[MACE-MPA-0 (machine-learned potential)] BLiSe2 (I-42d): cell volume per atom = 18.1 Å³ per atom
[optPBE-vdW] Nb2Cd3Ir3 intermetallic (R-3m), 2/2 SL: formation energy from the elements = -0.08 eV per atom
[DFT-HSE06] Ta2Zr2In2AlGa (P4mm), 1 + 1 superlattice: formation energy from the elements = -0.26 eV per atom
[DFT-HSE06] hafnium silver mercury nitride (Hf4AgHgN2) (P-3m1), 2/2 SL: cell volume per atom = 16.4 Å³ per atom
[DFT-r2SCAN] hafnium titanium nitride (HfTiN) (P2/m): computed band gap Eg = 0.00 eV
[DFT (LDA)] AgAuCo2Cu2Sn2 (Pmmm), 2/2 SL: DOS near EF (about ±0.4 eV) = 0.792 states/eV per atom, spin polarization near EF = -21.36 %, maximum spin magnetic moment on a single atom = 0.593 μ_B
[DFT-HSE06] hcp Ag (P63/mmc): DOS near EF (about ±0.4 eV) = 0.241 states/eV per atom, GH = 27.44 GPa, E_VRH = 74.59 GPa, stiffness matrix element C11 = 133.0 GPa, stiffness matrix element C12 = 79.60 GPa, stiffness matrix element C13 = 56.32 GPa [expt.: Ag (fcc, Fm-3m): shear modulus = 29 GPa, Young's modulus = 76 GPa (annealed)]
[DFT-HSE06] 3R-CuGaO2: cell volume per atom = 11.0 Å³ per atom [expt.: volume = 11.32 Å³/atom (diffraction)]
[DFT-HSE06] hafnium zirconium niobium nitride (HfZrNb4N2) (P21/m), 2/2 SL: computed band gap Eg = 0.00 eV
[PBE0] rubidium potassium silver phosphide (RbKAgP) (Ama2): computed band gap Eg = 2.52 eV
[RPA@PBEsol] L12 Co3Ti (Pm-3m) (remark: doubtful: it includes the strain energy of another functional's geometry): formation energy from the elements = -0.19 eV per atom
[AM05] SrAuAs (P63/mmc): reflectance R at λ = 589 nm = 49.57 %, refractive index n (λ = 589 nm) = 3.842, k at 589 nm = 2.651, refractive index n (λ = 193 nm) = 1.607, k at 193 nm = 1.581
[HSE06+BSE] ScGaN2 (Pmc21): median optical transition energy E_med = 6.102 eV
[DFT-r2SCAN] Ca2Cu2LaScSe6 (Pm), 1/1 SL: cell volume per atom = 24.2 Å³ per atom
[rVV10] BSe, isolated sheet, bilayer, 0° twist, Se atop B: valence band maximum below the vacuum level = 5.54 eV
[AM05] Cr4AlGa intermetallic (P4/mmm), 1/1 SL: net spin moment = 0.00 Bohr magnetons per atom